Cd₃ZnS₂Se₂ (Amm2), neutral Cd vacancy (next to 4 S and 2 Se), 32-atom simulation cell, with respect to the elemental phases by r2SCAN (remark: doubtful: it includes the strain energy of another functional's geometry) -> ΔE_f 3.02 eV
ZrInSb₂ (Amm2) by MS-PBEl -> DOS within ~0.4 eV of E_F 0.352 states/eV per atom
In₄GaAsSb₄ (Imm2), (100) slab, d_slab = 9.0 Å by HISS -> ionisation energy 5.12 eV
Cd₂HgZn₃S₆ (P3m1), Cl-for-S substitution (next to 1 Hg and 3 Zn), 1 out of 18 by r2SCAN -> lattice parameter along the a axis 3.995 Å, c lattice constant 20.03 Å, average nearest-neighbor distance at the 4-coordinate dopant site 2.833 Å, relative variation of the volume per atom 2.794 %
PtSbSe (Pmn2₁), (010) slab, d_slab = 15.5 Å by HSE06 -> computed energy band gap 0.00 eV
CsPS3 (Immm) by PBEsol -> V/N 29.6 Å³/atom
Hf₄ZrC₂N₃ (I4mm) by SG4 -> DOS within ~0.4 eV of E_F 0.254 states/eV per atom
InAlAsSb (P4̄m2), neutral Sb-on-Al antisite, 32 atoms/cell by HSE06 (remark: doubtful) -> net spin magnetisation per cell 0.000 μ_B
Sc₄AsSbBi₂ (P2/m), neutral Sc vacancy (next to 2 As, 3 Bi and 1 Sb), 32-atom simulation cell, with respect to the elemental phases by SevenNet-l3i5 (machine-learned potential) -> ΔE_f 2.81 eV
TiNi₂Al₅, (100) thin film, slab thickness of about 8 Å, indexed in the ordered cell, Al atoms nearest the surface replaced with Pt by PBEsol -> average nearest-neighbor distance 2.461 Å, out-of-plane distance between the outermost atoms 5.971 Å, distance from a substituted site to the nearest host atom in the film 2.513 Å
CsKH₂Br₄ (I422) by WC -> E_form -1.32 eV per atom
Y₈CSe₃S₄ (R3̄m), neutral Y vacancy (next to 3 S and 3 Se), 32 atoms/cell by LDA -> DOS within ~0.4 eV of E_F 0.350 states/eV per atom
GaAl₂N₂P (P3m1) by MACE-MPA-0 (machine-learned potential) -> Voigt–Reuss–Hill shear modulus 46.84 GPa, Young's modulus (Voigt–Reuss–Hill average) 125.2 GPa, stiffness matrix element C11 198.0 GPa, stiffness matrix element C12 77.19 GPa, stiffness matrix element C13 90.51 GPa, stiffness matrix element C33 250.4 GPa
wolframite-type magnesium molybdate (P2/c) by DD-r²SCANH -> computed widest DOS gap near the Fermi level E_F 4.562 eV, computed electronic gap between occupied and empty levels 4.562 eV; vs experiment: MgMoO4 (C2/m): optical gap 4.97 eV (the energy at which the edge's Urbach tails converge, from 100 to 500 K, by optical absorption, on a single crystal)
Nb₅Mo₄ (I4/mmm), (110) slab, d_slab = 20.4 Å by HSEsol (remark: doubtful: it includes the strain energy of another functional's geometry) -> surface formation energy 2.89 J/m²
InAlPSb (Pmm2), neutral P-on-In antisite (site 2 of 3), 24 atoms/cell by r2SCAN -> mean outward NN displacement Δr around the defect -0.099 Å, maximum host-atom displacement Δr_max 0.158 Å
CdSn₇O₈ (Pmm2), neutral H in an interstitial position, 32-atom simulation cell, with respect to the elemental phases by HSE06 (remark: doubtful: it includes the strain energy of another functional's geometry) -> ΔE_f 0.14 eV
TaTi₂C₃ (P3̄m1), (101̄0) slab, d_slab = 10.7 Å by HSE06 -> computed energy band gap 0.00 eV
Sr2ScSbO6 (P21/c), (010) surface, 8.5 Å film by HSE06 -> computed energy band gap 3.87 eV
TaFeCo4 (F-43m), Sc substituting for Ta, 1 in 4 by HSE06 -> substitution energy E_sub -0.59 eV
MgNi₂P₂ (I4/mmm), Cu-for-Ni substitution, 1 out of 10 by LDA (remark: doubtful: it includes the strain energy of another functional's geometry) -> substitution energy E_sub 1.08 eV
Pt₁₂GaPbAl₂ (I4/mmm) by PBEsol -> V/N 15.2 Å³/atom
Zr₂V₃Al (R3̄m), neutral Al vacancy, 24-atom simulation cell, with respect to the elemental phases by mBEEF (remark: doubtful: it includes the strain energy of another functional's geometry) -> ΔE_f 3.83 eV
LaYAuZn (P4mm), (110) slab, d_slab = 10.2 Å by r²SCAN+SOC -> DOS within ~0.2 eV of E_F 0.759 states/eV per atom
HfZr₂N₃ (P6̄m2) by HSEsol -> DOS within ~0.4 eV of E_F 0.191 states/eV per atom
Zr2Ti2CuAg (P4mm) by PBEsol -> ρ 7.047 g/cm3, average nearest-neighbor distance 2.771 Å, Ag–neighbour distance averaged over the 14 closest atoms 3.035 Å, Cu–neighbour distance averaged over the 14 closest atoms 3.010 Å
manganese aluminum (Pm3̄m) by rSCAN -> magnetic moment 1.62 μ_B/atom
Cu2GeS3 (Imm2), Se substituting for S (next to 3 Cu and 1 Ge), 1 in 15 by HSE06 -> substitution energy E_sub 0.28 eV
CsPbInBr₆ (P312) by r2SCAN -> m_e* 1.06 mₑ
Ag7Al (I4/mmm) by EAM (force field) -> lowest q = 0 optical phonon frequency ν_opt (minus sign if imaginary) 76.19 1/cm
W₃Si₄ (I4/mmm), (100) slab, d_slab = 4.8 Å by BLYP -> work function Φ 4.00 eV
YMnCrSi₂ (I4̄m2), Lu-for-Y substitution, 1 out of 5 by v2-sregTM -> DOS within ~0.4 eV of E_F 0.704 states/eV per atom, spin polarization near the Fermi level 14.92 %, net spin magnetisation per cell 2.099 μ_B, largest atomic spin magnetic moment 2.552 μ_B